First-principles data

Formula & Symmetry & Functional & Remark & Result & experimental value \\
\hline
Mo$_2$BC & Cmcm, No. 63 & LAK & - & sound velocity, longitudinal 8.18 km s⁻¹; shear sound velocity 4.70 km s⁻¹; Debye temp. 708 K & Debye temperature = 529 K (complex orthorhombic, calorimetric, nominal composition) \\
Na2IrO3 & C2/m & r2SCAN+D3 & - & spin moment at the Ir site 0.45 μ_B & ordered moment = 0.22 μB (for Ir, at a low temperature, by neutron diffraction, on a single crystal) \\
CeB$_4$ & P4/mbm, No. 127 & revPBE & - & volume 11 Å3/atom & volume = 10.64 Å³/atom (diffraction) \\
NdGaO3 & Pnma & r2SCAN+rVV10 & the highest polar mode's & transverse optical phonon frequency at the Γ point 610 cm-1 & - \\